Calculated properties

crystal & symmetry & functional & remark & result & measured \\
\hline
CaGe2MgMn2 & P4mm, #99 & DFT (r2SCAN) & - & maximum on-site magnetic moment 3.76 μB; spontaneous magnetization 0.00 T; modulus of the electron spin polarization P(E_F) 0.00 %; energy of the lowest non-ferromagnetic order relative to the ferromagnetic state -234 meV per magnetic atom & - \\
FeS5Y2 & I4/mmm, #139 & r2SCAN+rVV10 & - & maximum on-site magnetic moment 3.44 μB; spontaneous magnetization 0.00 T; modulus of the electron spin polarization P(E_F) 0.00 %; energy of the lowest non-ferromagnetic order relative to the ferromagnetic state -134 meV per magnetic atom & - \\
CoMg2Se3 & Pmn21, #31 & r2SCAN+rVV10 & - & maximum on-site magnetic moment 2.22 μB; spontaneous magnetization 0.00 T; energy of the lowest non-ferromagnetic order relative to the ferromagnetic state -195 meV per magnetic atom & - \\
V2SiSe5 & P-1 & r2SCAN+rVV10 & - & maximum on-site magnetic moment 2.33 μB; spontaneous magnetization 0.16 T; modulus of the electron spin polarization P(E_F) 85 %; energy of the lowest non-ferromagnetic order relative to the ferromagnetic state -8 meV per magnetic atom & - \\
FeNdO3 & R-3c, #167 & r2SCAN+U & 4f moments left out & maximum on-site magnetic moment 3.92 μB; spontaneous magnetization 0.00 T; energy of the lowest non-ferromagnetic order relative to the ferromagnetic state -252 meV per magnetic atom & FeNdO3 (Pnma): ordered moment = 4.57 μB (for Fe, 43 K, neutron powder diffraction); FeNdO3 (orthoferrite (perovskite), Pnma): saturation magnetisation = 0.00616 T (298 K, weak net moment of canted antiferromagnet) \\
CoO3Sb & Pbcm, #57 & r2SCAN+U+rVV10 & - & maximum on-site magnetic moment 2.59 μB; spontaneous magnetization 0.00 T; energy of the lowest non-ferromagnetic order relative to the ferromagnetic state -12 meV per magnetic atom & - \\
Ba2Nb2O5 & Cmmm, #65 & DFT (r2SCAN) & - & maximum on-site magnetic moment 0.58 μB; spontaneous magnetization 0.00 T; modulus of the electron spin polarization P(E_F) 0.00 %; energy of the lowest non-ferromagnetic order relative to the ferromagnetic state -25 meV per magnetic atom & - \\
TiV2In & Fm-3m & DFT (r2SCAN) & - & maximum on-site magnetic moment 2.48 μB; spontaneous magnetization 0.13 T; modulus of the electron spin polarization P(E_F) 37 %; energy of the lowest non-ferromagnetic order relative to the ferromagnetic state -360 meV per magnetic atom & - \\
B2Ir3Sc & P6/mmm, #191 & DFT (r2SCAN) & the magnetic order is undecided & maximum on-site magnetic moment 0.25 μB; spontaneous magnetization 0.00 T; modulus of the electron spin polarization P(E_F) 0.00 %; energy of the lowest non-ferromagnetic order relative to the ferromagnetic state -1 meV per magnetic atom & - \\
O5Sr3V & Pnma, #62 & r2SCAN+U & - & maximum on-site magnetic moment 0.71 μB; spontaneous magnetization 0.00 T; energy of the lowest non-ferromagnetic order relative to the ferromagnetic state -2 meV per magnetic atom & - \\
Cu2FNbO4 & C2, #5 & DFT (r2SCAN) & - & maximum on-site magnetic moment 0.62 μB; energy of the lowest non-ferromagnetic order relative to the ferromagnetic state -46 meV per magnetic atom & - \\
CaFe3 & P4mm, #99 & DFT (r2SCAN) & - & maximum on-site magnetic moment 2.96 μB; spontaneous magnetization 1.36 T; modulus of the electron spin polarization P(E_F) 73 %; energy of the lowest non-ferromagnetic order relative to the ferromagnetic state 38 meV per magnetic atom & - \\